Simulation summary

Crystal	Symmetry	System	Method	Remark	Result	measured
SnGe₃HfSiN₈	No. 6	+1.5% uniaxial strain parallel to [100]	GGA-PBE	doubtful	hole conductivity effective mass (directional harmonic mean) 1.593 m_e	-
GeSn₃Si₂N₈	No. 5	(001) plane strained biaxially by +0.75%	GGA-PBEsol	-	hole conductivity effective mass (directional harmonic mean) 1.506 m_e; elastic strain energy 1.017 meV per atom; mean in-plane stress (negative in compression) 2.249 GPa	-
B3N2Sb	P31m	-	rev-vdW-DF2	-	hole conductivity effective mass (directional harmonic mean) 0.798 m_e; modulus of rigidity (Hill average) 33.23 GPa; Young's modulus (Voigt–Reuss–Hill average) 77.43 GPa; polycrystalline Poisson's ratio ν (Hill average) 0.165	-
Mg₅S₂Se₂Te	No. 107	-	GGA-PBE	-	hole conductivity effective mass (directional harmonic mean) 0.467 m_e	-
ReMoS4	-	sheet	GGA-PBE	-	hole conductivity effective mass (directional harmonic mean) 1.089 m_e	-
ZrSi4C5	R3m	-	GGA-PBE	-	hole conductivity effective mass (directional harmonic mean) 0.320 m_e	-
Ba₂ZrPbO₆	No. 47	in the Ba₂ZrTiO₆ lattice	GGA-PBE	doubtful	hole conductivity effective mass (directional harmonic mean) 0.574 m_e	-
BaCaTi₂O₆	No. 121	-	PBE+U	doubtful	hole conductivity effective mass (directional harmonic mean) 1.364 m_e	-
wurtzite cadmium selenide	-	-	GGA-PBEsol	-	hole conductivity effective mass (directional harmonic mean) 0.149 m_e; modulus of rigidity (Hill average) 14.12 GPa; Young's modulus (Voigt–Reuss–Hill average) 39.02 GPa; c11 74.79 GPa; c12 47.90 GPa	hole mass = 0.6 m_e, shear modulus = 15 GPa (polycrystal, 298 K), Young's modulus = 41 GPa (polycrystal, 298 K), C11 = 70.46 GPa (hexagonal, single crystal, 298 K), C12 = 46.09 GPa (single crystal, 300 K)
thallous fluoride (TlF)	No. 216	-	revPBE	doubtful	hole conductivity effective mass (directional harmonic mean) 1.863 m_e	-
GeSc2SeTe3	Imm2	-	GGA-PBE	-	hole conductivity effective mass (directional harmonic mean) 0.402 m_e	-
hexagonal tungstic oxide	No. 191	-	r2SCAN meta-GGA	-	hole conductivity effective mass (directional harmonic mean) 1.872 m_e	-
Sn₅ZnO₆	No. 25	+2% uniaxial strain parallel to [010]	GLLB-SC	-	hole conductivity effective mass (directional harmonic mean) 0.869 m_e	-
GeSi2N4	Pm	+1.6% biaxial strain in the (001) plane	GGA-PBE	-	hole conductivity effective mass (directional harmonic mean) 1.138 m_e; elastic strain energy 6.902 meV per atom; mean in-plane stress (negative in compression) 6.165 GPa	-
Sc2InGaO6	P-3m1	+0.8% biaxial strain in the (0001) plane	GGA-PBEsol	-	hole conductivity effective mass (directional harmonic mean) 0.663 m_e; elastic strain energy 1.871 meV per atom; mean in-plane stress (negative in compression) 3.168 GPa	-
Mg₂Zn₃O₅	No. 44	(010) plane strained biaxially by -3%	r2SCAN meta-GGA	-	hole conductivity effective mass (directional harmonic mean) 1.321 m_e; elastic strain energy 15.35 meV per atom; mean in-plane stress (negative in compression) -6.660 GPa	-